According to DFT (PBEsol), D022 Ni3Ta has a DOS near EF (about ±0.2 eV) of 0.370 states/eV per atom, a mean carrier speed at the Fermi energy of 4.415 10⁵ m/s, a polycrystalline shear modulus in the Voigt-Reuss-Hill approximation of 103.9 GPa, an E_Hill of 273.1 GPa, an elastic stiffness c11 of 333.2 GPa and an elastic stiffness c12 of 218.6 GPa.
According to DFT (PBEsol), A15 GaMo3 has an electrical resistivity at 300 K of 24.6 micro-ohm cm.
According to DFT (PBEsol), niccolite (NiAs) (uniaxially strained by +0.75% along [0001]) has a resistivity–mean free path product in the basal plane of 8.326 10⁻¹⁶ Ω m², a ρλ along the c-axis of 7.733 10⁻¹⁶ Ω m², an E_strained − E_unstrained of 0.408 meV/atom and a tension-positive uniaxial stress of 1.267 GPa.
According to DFT (PBEsol), NbTaSi (space group P3m1) has an atomic volume of 17.2 Å3/atom.
At the PET-OMat-S (machine-learned potential) level, AlNaSi (space group F-43m) shows an atomic volume of 20.7 Å3/atom. As measured, AlNaSi (P4/nmm) has a volume of 21.03 Å³/atom (diffraction).
According to DFT (PBEsol), NbAs (space group P63/mmc) has a compression modulus of 163 GPa. In the lab, NbAs (tetragonal, I41md) shows a bulk modulus of 179.6 GPa (powder, 300 K, high-pressure XRD).
At the DFT (PBE) level, hcp Re (space group P63/mmc) shows a lowest zone-centre optic mode frequency (negative when imaginary) of 85.72 cm⁻¹.
According to DFT (PBEsol), ZnMgSe2 (space group P3m1) (+1% isotropic strain within the (0001) plane) has an atomic volume of 24.5 Å3/atom.
According to DFT (PBEsol), ScAlN2 (space group P3m1) (+1.2% biaxial strain in the (0001) plane) has a lowest zone-centre optic mode frequency (negative when imaginary) of 219.3 cm⁻¹, a Tr(κL)/3 at 300 K of 62.90 W/mK, a κL perpendicular to c at 300 K of 65.58 W/mK, a phonon thermal conductivity along the c-axis at 300 K of 57.54 W/mK and a Tr(κL)/3 at 300 K with zero isotopic mass variance of 62.93 W/mK.
According to PET-OMAD-S (machine-learned potential), TiB2 (space group P6/mmm) (constrained to the MgB2 lattice) has a compression modulus of 163 GPa. As measured, unstrained TiB2 (hexagonal, P6/mmm) has a bulk modulus of 252 GPa (from single-crystal elastic constants).
According to PBE+D3(BJ), cubic AlSb (pressurized to 4 GPa) has a calculated band gap of 1.16 eV. As measured, AlSb (F-43m) at ambient pressure has a band gap of 1.6 eV (300 K).
According to DFT (PBEsol), CdNaSi (space group P4/nmm) has an atomic volume of 22.5 Å3/atom.
At the SCAN level, ZnCdS2 (space group P-4m2) (+2.4% biaxial strain parallel to (001), zero out-of-plane strain) shows a calculated band gap of 1.75 eV.
At the DFT (PBEsol) level, osbornite (TiN) shows a maximum zone-centre phonon frequency ω_max of the modelled cell of 559.7 cm⁻¹, a Poisson's ratio (Hill) of 0.241, an aggregate compressional wave velocity VP of 9.983 km s⁻¹, a shear sound speed (polycrystalline) of 5.832 km s⁻¹ and a Debye temperature ΘD from the average sound velocity of 915.5 K. Experimentally, it has a Poisson's ratio of 0.19 (cubic), a longitudinal speed of sound of 9.4 km/s (Brillouin scattering), a transverse speed of sound of 5.72 km/s (Brillouin scattering) and a Debye temperature of 636 K (rock-salt (B1)).
At the DFT (PBEsol) level, Na2O (space group Fm-3m) (uniaxially strained by -3% along [001]) shows a calculated band gap of 2.00 eV.
At the rSCAN level, Al2AsSb (space group P-4m2) shows a lowest zone-centre optic mode frequency (negative when imaginary) of 86.77 cm⁻¹.